DFT (PBEsol) predicts that tetragonal AlGaSnBi2 intermetallic (P4_2/mmc) (remark: doubtful) has an energy per atom referenced to the P4/nmm atomic arrangement of -9.769 meV/atom.

PET-OMat-S (machine-learned potential) predicts that tetragonal Mn3Ir intermetallic (I4/mmm) has a formation energy from the elements of -0.18 eV atom⁻¹.

DFT (PBEsol) predicts that tetragonal Mo2B (I4/mcm) has an atomic volume of 12.0 Å3/atom. When it is measured, the volume is 12.15 Å³/atom (diffraction).

Stillinger-Weber (force field) predicts that CdZn5SSe5 (P3m1) (-0.8% uniaxial strain along [11-20]) has a strain energy Es of 0.384 meV/atom and a uniaxial stress (+ tensile, − compressive) of -0.656 GPa.

DFT (PBEsol) gives tetragonal MnNi2Mg3 intermetallic (P4/mmm) (remark: not the ground state) an atomic volume of 14.5 Å3/atom.

DFT (LDA) gives MnTaSe3 (P21/m) (at 1 GPa) a net spin moment of 0.00 μ_B/atom.

hybrid DFT (HSE06) gives CdMn2SSe2 (Imm2) (remark: not the ground state) a computed band gap of 1.58 eV.

BEEF-vdW predicts that tetragonal dinickel phosphide (I4/mcm) (with the lattice vectors of Ni2B) has a computed band gap of 0.00 eV. Experiment gives unstrained Ni2P (P-62m) a band gap of 0 eV (metallic, no gap).

DFT (r2SCAN) predicts that trigonal KCdCrBr6 (potassium cadmium chromium bromide) (P312) (+1% equibiaxial strain in (0001), other strain components zero) has a maximum spin magnetic moment on a single atom of 3.042 Bohr magnetons, a strain energy Es of 0.945 meV/atom and an avg. in-plane stress (+ = tension) of 0.553 GPa.

PBEsol+DMFT gives monoclinic BaLaFeSnO6 (Pc) (with the lattice vectors of SrLaFeSnO6) a largest screened d-shell local moment in the paramagnetic phase of 4.680 Bohr magnetons and a maximum short-time (τ = 0) d-shell moment of 4.710 Bohr magnetons.

N12 predicts that orthorhombic RuPd4NiSi3 (ruthenium palladium nickel silicide) (Amm2) has a formation energy from the elements of -0.72 eV atom⁻¹.

vdW-DF3-opt1 predicts that trigonal NbWMn4 intermetallic (P-3m1) (+3% biaxial strain parallel to (0001)) (remark: doubtful: the average over energy may be far from the value at the Fermi level itself, and can even change the other way) has an average DOS within approximately ±0.4 eV of the Fermi level of 1.470 states/eV per atom.

MACE-MPA-0 (machine-learned potential) gives tetragonal CoAlGe (cobalt aluminum germanide) (P4/nmm) (remark: without LO-TO splitting) a highest Γ-point phonon frequency of 327 cm⁻¹.

DFT (r2SCAN) predicts that trigonal Ta2WSi3C6 (P3m1) has a reflectance at 589 nm of 35.91 %, an optical constant n at 589 nm of 2.744, an optical constant n at 193 nm of 2.691 and an extinction coefficient at 193 nm of 1.864.

DFT (r2SCAN) predicts that WSnS4 (Cm) has an average DOS within approximately ±0.2 eV of the Fermi level of 0.252 states/eV per atom.

DFT (PBEsol) gives rhombohedral InAl6P7 (indium aluminum phosphide) (R3m) (-1% [11-20] uniaxial strain) an electron effective mass of 0.33 m0.

DFT (PBEsol) gives tetragonal Ni4Au3 intermetallic (I4/mmm) a mass per unit volume of 14.77 g/cm3, a ⟨dNN⟩ of 2.502 Å, a length of lattice vector a of 2.767 Å, a length of lattice vector c of 24.26 Å and an average nearest-neighbor distance at the 12-coordinate Au site of 2.758 Å.

r2SCAN+D3(BJ) predicts that triclinic C15H15N3O2 (P-1) has a computed band gap of 1.49 eV.

DFT (r2SCAN) gives hexagonal K2Cu intermetallic (P6/mmm) an average DOS within approximately ±0.2 eV of the Fermi level of 0.393 states/eV per atom, a Fermi velocity averaged over the Fermi surface of 6.408 10⁵ m/s, a C11 of 10.51 GPa, a C12 of 16.81 GPa, a C13 of 1.67 GPa and a C33 of 21.77 GPa.

PET-OMAD-S (machine-learned potential) predicts that rhombohedral CaSn2Bi2 intermetallic (R-3m) (-3% biaxial strain parallel to (10-10)) has an atomic volume of 30.5 Å3/atom.

DFT (r2SCAN) predicts that tetragonal Ru4AuGa5 intermetallic (P4/mmm) has an atomic volume of 14.1 Å3/atom.

hybrid DFT (HSE06) gives alpha-PbO2-type GeO2 (Pbcn) (-3% biaxial strain in the (010) plane) a computed band gap of 4.51 eV. As measured, unstrained GeO2 (rutile, P42/mnm) has a band gap of 4.68 eV (10 K, optical absorption).

r2SCAN+rVV10 predicts that trigonal AgNiRhCl6 (silver nickel rhodium chloride) (P-31m) (with the lattice vectors of KNiRhCl6) has a net spin moment of 0.22 μ_B/atom.

DFT (PBEsol) gives trigonal Hf2Zr3N4 (hafnium zirconium nitride) (P-3m1) (-1.5% biaxial strain parallel to (0001)) a strain energy Es of 8.308 meV/atom and an avg. in-plane stress (+ = tension) of -6.968 GPa.